First-principles data

Zr2TiC3 in I4/mmm, tetragonal by PBEsol -> atomic volume 12 Å^3/atom
SnSi7 in I-42m, tetragonal by GFN1-xTB (tight binding) -> atomic volume 23 Å^3/atom
antifluorite K2Se in Fm-3m, at 2 GPa by PET-OMat-S (machine-learned potential) -> atomic volume 35 Å^3/atom [experiment: K2Se (Fm-3m) at ambient pressure: volume 37.69 Å³/atom (diffraction)]
BeTe in F-43m, cubic, external pressure of 2 GPa by PBEsol -> atomic volume 21 Å^3/atom
MgSc3B8 in P6/mmm by PET-OMAD-S (machine-learned potential) -> atomic volume 10 Å^3/atom
zinc blende ZnS in F-43m, cubic by r2SCAN -> atomic volume 20 Å^3/atom [experiment: volume 20.51 Å³/atom (diffraction)]
beta-cristobalite SiO2 in I-42d, tetragonal, external pressure of 2 GPa by PBEsol -> atomic volume 14 Å^3/atom [experiment: SiO2 (P3121) at ambient pressure: volume 12.58 Å³/atom (diffraction)]
InAl2P2As in I-4m2, tetragonal by GFN1-xTB (tight binding) -> atomic volume 23 Å^3/atom
MoRhCo2 in P4/mmm, tetragonal by MACE-MPA-0 (machine-learned potential) -> atomic volume 13 Å^3/atom
Ag4Br3Cl in Pm-3m, cubic by PBEsol -> atomic volume 22 Å^3/atom
rock-salt BaSe in Fm-3m by PBEsol -> atomic volume 35 Å^3/atom [experiment: volume 35.94 Å³/atom (diffraction)]
AlCu in P4/nmm, tetragonal by rev-vdW-DF2 -> atomic volume 14 Å^3/atom [experiment: AlCu (C2/m): volume 14.03 Å³/atom (diffraction)]
rock salt CsCl in Fm-3m, cubic by PET-OMAD-S (machine-learned potential) -> atomic volume 41 Å^3/atom [experiment: volume 43.24 Å³/atom (diffraction)]
rock salt TiN in Fm-3m, cubic, external pressure of 7.5 GPa by r2SCAN -> atomic volume 9 Å^3/atom [experiment: TiN (Fm-3m) at ambient pressure: volume 9.49 Å³/atom (diffraction)]
tetragonal CsHF2 by r2SCAN -> atomic volume 18 Å^3/atom
InAlP2 in P-4m2 by PBE -> atomic volume 23 Å^3/atom
Al2PSb in P-4m2, tetragonal, external pressure of 1 GPa by PBEsol -> atomic volume 24 Å^3/atom
Na2PtH4 in I4/mmm, tetragonal by r2SCAN -> atomic volume 13 Å^3/atom [experiment: volume 13.49 Å³/atom (diffraction)]
diamond (C) by PET-MAD-S 1.6 (machine-learned potential) -> atomic volume 6 Å^3/atom [experiment: volume 5.67 Å³/atom (diffraction)]
rock salt NaCl, (001) biaxial strain, ε = +1.5% by r2SCAN -> atomic volume 22 Å^3/atom [experiment: unstrained NaCl (Fm-3m): volume 21.99 Å³/atom (293 K, diffraction)]
CuLaO2 in C2/m, monoclinic by PBE+U -> atomic volume 19 Å^3/atom [experiment: CuLaO2 (R-3m): volume 18.10 Å³/atom (diffraction)]
D022 HfAl3 in I4/mmm, tetragonal by LDA -> atomic volume 16 Å^3/atom
rock salt SrO in Fm-3m, cubic by PBE -> atomic volume 18 Å^3/atom [experiment: volume 14.99 Å³/atom (diffraction)]
B2 RhY in Pm-3m by PBEsol -> atomic volume 19 Å^3/atom [experiment: volume 19.77 Å³/atom (diffraction)]
BaMg2Sb2 in P-3m1, trigonal, (0001) biaxial strain, ε = -0.8% by PET-OMAD-S+D3(BJ) (machine-learned potential) -> atomic volume 30 Å^3/atom [experiment: unstrained BaMg2Sb2 (P-3m1): volume 31.92 Å³/atom (diffraction)]
GaAlO3 in R3m, rhombohedral by r2SCAN+D3(BJ) -> atomic volume 10 Å^3/atom
wurtzite AlN, (0001) biaxial strain, ε = +1% by MEAM (force field) -> atomic volume 11 Å^3/atom [experiment: unstrained AlN (P63mc): volume 10.43 Å³/atom (diffraction)]
AlSb in F-43m, cubic, external pressure of 1 GPa by PBEsol -> atomic volume 29 Å^3/atom [experiment: AlSb (F-43m) at ambient pressure: volume 28.86 Å³/atom (diffraction)]
rock-salt KCl in Fm-3m by r2SCAN -> atomic volume 31 Å^3/atom [experiment: volume 31.15 Å³/atom (diffraction)]
CuAu-ordered GaAlAs2, -1.2% strain applied along the [001] axis by PBEsol -> atomic volume 23 Å^3/atom
LiBPbO4 in I-4 by PET-OMat-S (machine-learned potential) -> atomic volume 12 Å^3/atom
Mg2Si in Fm-3m, cubic, -1.5% strain applied along the [001] axis by PBEsol -> atomic volume 21 Å^3/atom [experiment: unstrained Mg2Si (Fm-3m): volume 21.34 Å³/atom (diffraction)]